willemite-II Si3N4 by LDA -> me* 0.62 m₀; vs observed: Si3N4 (amorphous): electron mass 0.5 m_e (film, approximate value)
LiNaCO3 (space group C2/m) by PBE+D4 -> me* 0.69 m₀
YLuLa2O6 (space group Pm), point defect La_i^{×}, 30-atom cell, μi = μi(pure element) by PBEsol -> ΔEf 5.92 eV
InGaSeTe (space group P3m1), sheet, 2 layers by PBEsol+D3(BJ) -> theoretical energy band gap 0.39 eV
NbHfCN(11-20) (space group P-6m2), d_slab = 7.4 Å by PBEsol -> vacuum work function 3.17 eV
ordered Ta0.5Nb0.5C (space group P4/mmm) by AM05 -> mean atomic volume 10.9 A^3/atom
AlZr2N MAX phase by r2SCAN -> density of states N(E) averaged over approximately EF ± 0.4 eV 0.361 states/eV per atom
GeSb2Se2Te2 (space group R3m) by LDA -> enthalpy of formation -0.13 eV atom⁻¹
rock-salt LiCl (space group Fm-3m), (001) surface, 5.1 Å film by revTPSS (remark: doubtful: it includes the strain energy of another functional's geometry) -> surface energy per unit area 0.12 J/m2
MgO(110) (space group F-43m), d_slab = 8.2 Å by PBE -> theoretical minimum vertical band gap 2.959 eV; vs observed: bulk MgO (rocksalt, Fm-3m): band gap 7.5 eV (direct)
KLiBi2O6 (space group R32) by r2SCAN (remark: doubtful: it includes the strain energy of another functional's geometry) -> enthalpy of formation -1.22 eV atom⁻¹
ZnLiP, (110)-oriented slab, thickness of about 14 Å, with substitution of the outermost Li by In by r2SCAN -> electron affinity (EA) 3.10 eV
Pb3S2Se (space group I4/mmm), point defect Cl_S, site fraction 1/10 by PBEsol -> ΔE_sub -0.28 eV
Al4Ga2InYO12 (space group R3) by PBE -> enthalpy of mixing ΔH_mix from the R32 end members YGaAl2O6 and InGaAl2O6 -1.257 meV per atom
rhombohedral MoS2, ultrathin sheet, N = 4 layers by LDA (remark: doubtful) -> IP 5.26 eV; vs observed: MoS2 (2H monolayer, P63/mmc): ionisation energy 6.02 eV (monolayer, UPS)
ordered Ga0.25Al0.75Sb(11-20) (space group R3m), d_slab = 11.0 Å by PET-OMat-S (machine-learned potential) -> surface energy per unit area 0.52 J/m2